DFT results

Crystal; Symmetry; Case; Theory; Mean atomic volume [Å^3/atom]; experiment
promethium trichloride (PmCl₃); P6₃/mmc; -; r²SCAN+rVV10; 32.4; -
half-Heusler LiMgP; -; -; r²SCAN+rVV10; 17.8; -
Si1 Ta1; Cmcm; no spin; r²SCAN; 15.1; -
Ge3TeSe2; Cm; -; r²SCAN+D4; 25.0; -
Sb1 Sc2 Sn1; Cmcm; -; r²SCAN; 24.7; -
Ca1 Pt5; P6/mmm; -; r²SCAN; 18.1; -
Bi1 C1 Sc2; P6₃/mmc; -; PBEsol; 18.3; -
B2 NiGa; Pm3̄m; -; r²SCAN; 11.9; volume = 12.09 Å³/atom (diffraction)
Ca2 Se4 Si1; Pnma; -; r²SCAN; 28.3; -
Al4 Mn1 Pt2; R3̄m; -; r²SCAN; 15.4; -
ordered Zr₀.₅Ti₀.₅Te₂; P2/m; -; optB86b-vdW; 28.1; -
KScSe2; R-3m; -; r²SCAN; 26.1; -
Se4 Sn3 Sr1; Pm; -; r²SCAN; 28.7; -
Cl1 K3 Te1; Pnma; -; r²SCAN+rVV10; 38.1; -
S4 Sn1 Zn2; I4̄2m; -; r²SCAN+rVV10; 22.0; -
B4 Ta1 W3; Pmm2; -; PBEsol; 10.4; -